Calculated properties

| Compound | Symmetry | Case | Functional | Largest spin moment on one atom [μB] | experimental value |
|---|---|---|---|---|---|
| AgCrS2 | C2/m | biaxial ε_∥ = +1.2%, (001) plane | AM05 | 2.525 | AgCrS2 (R3m): ordered moment = 2.66 μB (for Cr, at 1.5 K, by neutron diffraction, on a powder) |